At the r²SCAN level, Sc2Co3Ga [P63/mmc] shows a shear modulus of 49 GPa and a Young's modulus of 130 GPa.
At the r2SCAN+rVV10 level, PNF2 [Cmc2_1] shows a bulk modulus of 18 GPa.
According to r²SCAN, olivine-type Ca2SiSe4 has a formation energy of -1.6 eV per atom.
When PbTe (Fm-3m) is measured, the volume is 33.61 Å³/atom (298 K, diffraction). At the r2SCAN+rVV10 level, PbTe [P63/mmc] shows a volume of 42 Å³ per atom.
At the r²SCAN level, Y3Al2B3O12 [Ia-3d] shows a magnetic moment of 0.0 μB per atom.
According to HSE06, BiAlGeO6 [P312] has a computed least direct gap of 1.42 eV and a computed band gap with spin-orbit coupling of 1.44 eV.
At the r²SCAN level, the calcium osmium oxide Ca2OsO6 [P4_2/mnm] shows a bulk modulus of 106 GPa.
At the r2SCAN+rVV10 level, GdSnMoI7O24 [P1] (remark: the magnetic order is undecided) shows a largest atomic moment of 6.84 μB, a magnetisation of 0.16 T and a lead of parallel spins over the best other order of 0.0 meV per magnetic atom.